Computed values

We ran r2SCAN+D3 on Ta3SI4Br3 [P3m1] and found that its volume is 28.0 Å^3/atom.

When As2GeS5 [P21, monoclinic] is calculated with r2SCAN+D4, the ρ_calc is 2.77 g/cm^3 and the energy above the lowest-energy combination of other phases is 41 meV atom⁻¹.

Measurements on BaO (Fm-3m) find a highest zone-centre phonon of 146 cm⁻¹ (infrared TO mode). When B8 BaO is calculated with a learned potential, harmonic, on a structure that the potential relaxed and DFT didn't, the lowest zone-center optical phonon frequency (MLIP, imaginary shown as negative) is 84 cm^-1, the highest zone-centre mode wavenumber from an ML force field neglecting LO/TO splitting is 440 cm^-1, the phonon ω_min over cell-doubling q (ML potential, < 0 if imaginary) is 52 cm^-1, the MLIP minimum phonon frequency ω_min (negative if imaginary, otherwise 0) is 0 cm^-1, the highest phonon wavenumber calculated with a machine-learning force field is 443 cm^-1 and the MLIP-predicted mean phonon wavenumber is 184 cm^-1.

When YCo3Ni2 [P6/mmm] (double counting: fixed, kelvin: 600) is calculated with PBEsol+DMFT at 600 K with a fixed double counting, paramagnetic, the band gap of the paramagnetic state from DMFT is 0.0 eV, the effective mass enhancement from dynamical mean-field theory is 2.1, the linear specific-heat coefficient γ (DMFT, per f.u.) is 78.5 mJ/(mol K²), the max. long-lived local moment mz (DMFT, PM phase) is 0.7 Bohr magnetons and the highest DMFT-calculated instantaneous local moment along the quantization axis is 1.59 Bohr magnetons.

We ran DFT (r2SCAN) on the Os-V-Ga compound Os2VGa [Fm-3m, cubic] and found that its total magnetic moment per atom is 0.00 μB per atom.

We ran DFT (r2SCAN) on the Y-Cu-Ga compound YCuGa [Pnma, orthorhombic] and found that its enthalpy of formation is -0.58 eV/atom.

When B2O3 [Fdd2, orthorhombic] (gap: HSE06, wavelength: 589, thickness: 500) is calculated with r2SCAN with independent particles and HSE06's gap, at 589 nm, the n at 589 nm (for ħω < direct Eg) is 1.56 and the optical birefringence at λ = 589 nm (provided ħω is below the direct bandgap) is 0.144.

When thiogallate-type Al2CdSe4 is calculated with DD-r2SCANH with spin-orbit coupling, the DD-r2SCANH minimum direct gap minus fundamental gap is 0.00 eV.